Computed values

Al<sub>2</sub>In<sub>2</sub>PAs<sub>3</sub> (space group C2/m), +1.2% equibiaxial strain in (001)
functional: GGA-PBEsol
unit cell dimension a: 12.95 Å
lattice constant b: 3.852 Å
lattice constant c: 6.507 Å
calculated density: 5.596 g/cm³
average nearest-neighbor distance ⟨d<sub>NN</sub>⟩: 2.635 Å
distance from arsenic to the closest atom in its first coordination shell: 2.656 Å

zinc mercury tungsten oxide (Zn<sub>3</sub>HgW<sub>2</sub>O<sub>8</sub>) (space group P1), [001] axis strained uniaxially by -2.4%
functional: r²SCAN
unit cell dimension a: 4.814 Å
lattice constant b: 6.737 Å
lattice constant c: 6.817 Å
calculated density: 7.674 g/cm³
average nearest-neighbor distance ⟨d<sub>NN</sub>⟩: 1.898 Å
distance from mercury to the closest atom in its first coordination shell: 2.364 Å

Zr3Si (space group Pm-3n)
functional: r²SCAN
unit cell dimension a: 5.436 Å
calculated density: 6.239 g/cm³
average nearest-neighbor distance ⟨d<sub>NN</sub>⟩: 2.798 Å
average distance d<sub>avg</sub> from Si to the 12 nearest atoms: 3.039 Å

B<sub>5</sub>N<sub>3</sub>PAs (space group Imm2), +4.5% equibiaxial strain in (100)
functional: r²SCAN
unit cell dimension a: 2.830 Å
lattice constant b: 3.006 Å
lattice constant c: 21.14 Å
calculated density: 3.729 g/cm³
average nearest-neighbor distance ⟨d<sub>NN</sub>⟩: 1.752 Å
distance from arsenic to the closest atom in its first coordination shell: 1.975 Å

PdAuIn<sub>2</sub> intermetallic (space group P4/mmm), P = 5 GPa
functional: r²SCAN
unit cell dimension a: 3.298 Å
calculated density: 12.34 g/cm³
average nearest-neighbor distance ⟨d<sub>NN</sub>⟩: 2.834 Å
distance from palladium to the closest atom in its first coordination shell: 2.812 Å
maximum first-shell Pd–neighbour separation r<sub>max</sub>: 2.812 Å
(V − V<sub>0</sub>)/V<sub>0</sub>: -4.178 %

iodine dioxide fluoride (IO<sub>2</sub>F) (space group Cc), +2% equibiaxial strain in (010)
functional: rVV10
unit cell dimension a: 8.648 Å
lattice constant b: 5.411 Å
lattice constant c: 5.927 Å
calculated density: 4.533 g/cm³
average nearest-neighbor distance ⟨d<sub>NN</sub>⟩: 1.883 Å
distance from oxygen to the closest atom in its first coordination shell: 1.790 Å

HfTiSi2S8 (space group I-4m2)
functional: r²SCAN
unit cell dimension a: 8.117 Å
lattice constant c: 7.337 Å
calculated density: 3.703 g/cm³
average nearest-neighbor distance ⟨d<sub>NN</sub>⟩: 2.194 Å
distance from titanium to the closest atom in its first coordination shell: 2.574 Å
maximum first-shell Ti–neighbour separation r<sub>max</sub>: 2.599 Å

Mg2Cd3Se5 (space group Cm)
functional: GGA-PBEsol
unit cell dimension a: 14.13 Å
lattice constant b: 4.270 Å
lattice constant c: 10.41 Å
calculated density: 4.748 g/cm³
average nearest-neighbor distance ⟨d<sub>NN</sub>⟩: 2.595 Å
∠(a, c) of the conventional cell: 119.7 degrees

CsKAg<sub>2</sub>ZrS<sub>4</sub> (space group P2), +2.4% equibiaxial strain in (010)
functional: r²SCAN
unit cell dimension a: 6.277 Å
lattice constant b: 6.043 Å
lattice constant c: 7.502 Å
calculated density: 3.801 g/cm³
average nearest-neighbor distance ⟨d<sub>NN</sub>⟩: 2.716 Å
distance from sulfur to the closest atom in its first coordination shell: 2.426 Å

hafnium platinum sulfide (Hf<sub>2</sub>PtS<sub>6</sub>) (space group P-3m1)
functional: HSE06+D3
unit cell dimension a: 3.580 Å
lattice constant c: 17.30 Å
calculated density: 6.435 g/cm³
average nearest-neighbor distance ⟨d<sub>NN</sub>⟩: 2.477 Å
distance from sulfur to the closest atom in its first coordination shell: 2.382 Å
maximum first-shell S–neighbour separation r<sub>max</sub>: 2.525 Å

K<sub>2</sub>H<sub>6</sub>GeO<sub>6</sub> (space group R-3)
functional: GGA-PBEsol
unit cell dimension a: 6.491 Å
calculated density: 2.961 g/cm³
average nearest-neighbor distance ⟨d<sub>NN</sub>⟩: 1.271 Å

BaAu<sub>2</sub>Ga<sub>2</sub> intermetallic (space group I4/mmm), [001] axis strained uniaxially by +0.75%
functional: r²SCAN
unit cell dimension a: 4.566 Å
lattice constant c: 11.16 Å
calculated density: 9.577 g/cm³
average nearest-neighbor distance ⟨d<sub>NN</sub>⟩: 2.815 Å
distance from gallium to the closest atom in its first coordination shell: 2.630 Å
maximum first-shell Ga–neighbour separation r<sub>max</sub>: 2.630 Å

V<sub>2</sub>Pd intermetallic (space group C2/m)
functional: r²SCAN
unit cell dimension a: 4.132 Å
lattice constant b: 3.258 Å
lattice constant c: 6.460 Å
calculated density: 8.392 g/cm³
average nearest-neighbor distance ⟨d<sub>NN</sub>⟩: 2.564 Å
average distance d<sub>avg</sub> from Pd to the 12 nearest atoms: 2.741 Å

indium orthovanadate-V
functional: GGA-PBEsol
unit cell dimension a: 4.734 Å
lattice constant b: 5.632 Å
lattice constant c: 4.931 Å
calculated density: 5.808 g/cm³
average nearest-neighbor distance ⟨d<sub>NN</sub>⟩: 1.834 Å
∠(a, c) of the conventional cell: 92.09 degrees
measured: InVO4 (phase not stated): density = 4.61 g/cm³ (crystalline phase)

orthorhombic ZnSiN2 (space group Pna21)
functional: r²SCAN
unit cell dimension a: 5.235 Å
lattice constant b: 6.253 Å
lattice constant c: 5.022 Å
calculated density: 4.908 g/cm³
average nearest-neighbor distance ⟨d<sub>NN</sub>⟩: 1.812 Å
distance from nitrogen to the closest atom in its first coordination shell: 1.735 Å
measured: a = 5.246, b = 6.28, c = 5.022 Å (powder XRD, on the paper's own axes)

sulphur (S) (space group Cmcm)
functional: HSE06+D3
unit cell dimension a: 9.840 Å
lattice constant b: 5.453 Å
lattice constant c: 3.845 Å
calculated density: 2.064 g/cm³
average nearest-neighbor distance ⟨d<sub>NN</sub>⟩: 1.862 Å
distance from sulfur to the closest atom in its first coordination shell: 1.862 Å
measured: S (cycloheptasulfur (S7)): density = 2.09 g/cm³ (single crystal, 193 K)